Q: What does HSE give for neutral hydrogen at an interstitial site in orthorhombic TiRu$_{2}$NbO$_{8}$ in Cmmm, No. 65 (supercell of 24 atoms)?
A: The net spin magnetization integrated over the cell is 5 Bohr magnetons and the highest spin moment of any atom is 0.940 Bohr magnetons.

Q: What does r²SCAN give for Hf3ZrO8 in P-42m?
A: The lattice constant a is 5.067 Å and the unit-cell edge length c is 5.209 Å.

Task: estimate the GGA-PBEsol result for neutral antisite arsenic on the indium sublattice (next to 2 As and 2 Sb) in monoclinic In$_{2}$AlGaAs$_{3}$Sb in Pm, No. 6 (supercell of 32 atoms).
Answer: mean outward NN displacement Δr around the defect -0.018 Å and max. displacement of host atoms 0.122 Å

Q: What does GGA-PBEsol give for TiWAlSn3 in Cc (remark: doubtful: the cell and its end members may not have kept one structure)?
A: The mixing energy relative to TiWSn$_{4}$ and TiWAl$_{4}$ in the Fdd2 structure is 16.87 meV/atom.

Q: What does GGA-PBE give for Cl substituting for O in Si2N2O in Cmc21 (1 in 6) (remark: doubtful: it includes the strain energy of another functional's geometry)?
A: The substitution energy E$_{sub}$ is 6.3 eV.

Task: estimate the GGA-PBEsol result for a sheet of ZrSnS2Se2 in Pm (2 layers) (remark: doubtful).
Answer: E$_{vac}$ − E$_{F}$ 5.9 eV

Q: What does WC give for a (10$\bar{1}$0)-oriented 3R-LaCuO$_{2}$ surface (film 7.8 angstroms in thickness) (remark: doubtful: it includes the strain energy of another functional's geometry)?
A: The surface energy per unit area is 1.8 J m⁻².

Q: What does GGA-PBEsol give for cubic NiMg in Pm$\bar{3}$m, No. 221?
A: The average DOS within approximately ±0.4 eV of the Fermi level is 0.482 states/eV per atom.

Q: What does PBE+D3(BJ) give for antimony incorporated on the selenium sublattice (next to 3 Mo) in trigonal NbMoS$_{2}$Se$_{2}$ in P3m1, No. 156 (1 out of 8) (remark: doubtful)?
A: The average DOS within approximately ±0.4 eV of the Fermi level is 0.513 states/eV per atom.

Q: What does GGA-PBE give for a neutral antimony monovacancy in rhombohedral Li$_{2}$NbSbO$_{6}$ in R$\bar{3}$, No. 148 (40-atom supercell, referenced to the pure elements) (remark: doubtful: the cells may differ in a second way, such as a distortion that only some of them made, so their differences needn't come from the stated change)?
A: The defect formation energy is 11.7 eV.

Q: What does AM05 give for a (100) thin film of alumina (Al$_{2}$O$_{3}$) (thickness ~12 Å, Sc replacing the outermost Al atoms) (remark: doubtful)?
A: The conduction band minimum below the vacuum level is 3.1 eV.

Q: What does SevenNet-0 (machine-learned potential) give for trigonal MgZn$_{2}$O$_{3}$ in P3m1, No. 156?
A: The volume per atom is 12 Å³/atom.

Task: estimate the GGA-PBEsol result for the (100) surface of AlPb in C2/m (5.3 Å film).
Answer: E$_{vac}$ − E$_{F}$ 3.9 eV

Task: estimate the GGA-PBEsol result for a (0001) film of MgAl2 (about 7 Å thick ({111} on the underlying cubic axes), with Tl for the outermost Al).
Answer: average DOS within approximately ±0.2 eV of the Fermi level 0.423 states/eV per atom

Task: estimate the PBE+D3(BJ) result for a freestanding sheet of rhombohedral In$_{2}$SeS in R3m, No. 160 (3 monolayers) (remark: doubtful).
Answer: conduction band minimum below the vacuum level 5.0 eV

Q: What does GGA-PBE give for cubic Sc$_{3}$AlN$_{4}$ in Pm$\bar{3}$m, No. 221?
A: The lattice constant a is 4.430 Å.

Task: estimate the GGA-PBE result for a (100)-oriented orthorhombic IrNiSi$_{2}$ surface in Pmn2$_{1}$, No. 31 (film 5.2 angstroms in thickness).
Answer: E$_{vac}$ − E$_{F}$ 4.8 eV

Task: estimate the GGA-PBE result for GeSiN2S in Cm.
Answer: volume per atom 15 Å³/atom

Task: estimate the DFT-LDA result for the (11-20) surface of NaNCO in R3m (3.5 Å film).
Answer: surface energy per unit area 0.3 J m⁻²

Task: estimate the GGA-PBEsol result for a (100)-oriented tetragonal KLiZnS$_{2}$ surface in I$\bar{4}$m2, No. 119 (film 7.8 angstroms in thickness).
Answer: mean nearest-neighbour distance 2.476 Å, distance between the top and bottom atomic planes of the slab 9.328 Å and shortest interatomic distance 2.260 Å

Task: estimate the GGA-PBEsol result for orthorhombic ZrPtSi$_{2}$ in Pmn2$_{1}$, No. 31.
Answer: volume per atom 15 Å³/atom

Task: estimate the GGA-PBE result for a (11$\bar{2}$0)-oriented trigonal WAlN$_{2}$ surface in P3m1, No. 156 (film 6.0 angstroms in thickness).
Answer: calculated band gap 0.3 eV

Q: What does HSE give for a (10$\bar{1}$0)-oriented hexagonal KSnAs surface in P6$_{3}$mc, No. 186 (film 14.2 angstroms in thickness)?
A: The calculated band gap is 0.0 eV.
As measured, bulk KSnAs (P63mc) has an optical gap of 0.65 eV (from a Tauc plot for an indirect gap, at an unstated temperature, by diffuse reflectance).

Q: What does HSE give for a freestanding sheet of Cd$_{2}$SbPS$_{6}$?
A: The calculated widest band gap in the vicinity of the Fermi level is 2.661 eV and the calculated E$_{LUMO}$ − E$_{HOMO}$ is 2.661 eV.

Q: What does r²SCAN give for a neutral germanium monovacancy (site 2 of 2) in tetragonal SiGe$_{5}$N$_{8}$ in I$\bar{4}$, No. 82 (28-atom supercell, referenced to the pure elements)?
A: The defect formation energy is 8.0 eV.

Q: What does GGA-PBE give for orthorhombic MgGeN2 in Pna21?
A: The lattice constant a is 5.554 Å, the lattice constant b is 6.666 Å, the unit-cell edge length c is 5.228 Å, the crystal density is 4.288 g/cm^3, the mean nearest-neighbour distance is 1.931 Å and the shortest interatomic distance is 1.871 Å.
Experimentally, MgGeN2 (Pna21) has a = 5.494, b = 6.611, c = 5.166 Å (wurtzite-derived orthorhombic, powder, on the paper's own axes) and a density of 4.41 g/cm³ (X-ray density, X-ray powder diffraction).

Q: What does r²SCAN give for monoclinic ScInGe$_{2}$O$_{7}$ in C2, No. 5?
A: The electron effective mass is 0.38 m0.

Q: What does BLYP give for the (10-11) surface of rhombohedral Bi in R-3m (7.5 Å film)?
A: The E$_{vac}$ − E$_{F}$ is 4.1 eV.
In the lab, Bi (A7, R-3m) shows a work function of 4.36 eV (photoelectric).

Q: What does PET-MAD-S 1.6 (machine-learned potential) give for rhombohedral Mg$_{3}$ZnSe$_{4}$ in R$\bar{3}$m, No. 166?
A: The lowest ω$_{opt}$(Γ) (< 0 if imaginary) is 46.69 cm⁻¹.

Q: What does GGA-PBEsol give for orthorhombic tin disulfide (SnS$_{2}$) in Pbcn, No. 60 (remark: doubtful: it includes the strain energy of another functional's geometry)?
A: The ΔH$_{f}$ is -0.3 eV atom⁻¹.
Measurements on SnS2 (hexagonal, P-3m1) find a formation enthalpy of -153.6 kJ/mol (298.15 K).

Task: estimate the GGA-PBEsol result for a (11$\bar{2}$0)-oriented hexagonal CaAgAs surface in P6$_{3}$/mmc, No. 194 (film 6.6 angstroms in thickness).
Answer: E$_{vac}$ − E$_{F}$ 4.4 eV

Q: What does r²SCAN give for rhombohedral InGa$_{5}$N$_{6}$ in R3, No. 146?
A: The volume per atom is 12 Å³/atom.